Calculated properties

* CuO2Pt in #53: PBE density of states within about 0.2 eV of the Fermi level 0.536 states/eV per atom
* iron diantimonide, (010)-oriented slab, around 13 Å in thickness: PBE (remark: doubtful) work function 4.63 eV
* Ga2SeTe, 2D slab: PBEsol (remark: doubtful) electron affinity 3.84 eV
* SnSiO4 in P21: PBE mean electron mass 0.56 m_e
* Ba2Ca2Li3MgZn4 in #6: PBE computed band gap 0.00 eV
* rocksalt lithium bromide (001), t_film = 13.5 Å: PET-OMat-S (machine-learned potential) surface energy 0.09 J/m2
* Mg3O8SiSnZn in #160: HSE06 (remark: doubtful: it includes the strain energy of another functional's geometry) energy of mixing from Mg4SnSiO8 and Zn4SnSiO8 in the F-43m structure -2.331 meV/atom
* monoclinic hafnium dioxide (001), t_film = 5.2 Å: HSEsol (remark: doubtful: the cells may differ in a second way, such as a distortion that only some of them made, so their differences needn't come from the stated change) computed band gap 5.84 eV; vs measured: bulk HfO2 (monoclinic, P21/c): band gap = 5.8 eV
* beta-Ge3N4 in P63/m, (0001) surface, 7.8 Å film: WC electron affinity 5.29 eV
* AlSb in F-43m: LAK volume 30.8 Å³/atom; vs measured: volume = 28.86 Å³/atom (diffraction)
* Al2As5Ga2In (11-20) in #160, t_film = 8.1 Å: PET-OMat-S (machine-learned potential) surface energy 0.55 J/m2
* alpha-cristobalite SiO2 in P41212, (100) surface, 10.1 Å film: CHGNet 0.3.0 (machine-learned potential) surface energy 1.89 J/m2; vs measured: SiO2 (amorphous): mean surface energy = 0.26 J/m² (296 K, total surface energy, anhydrous, heat of solution)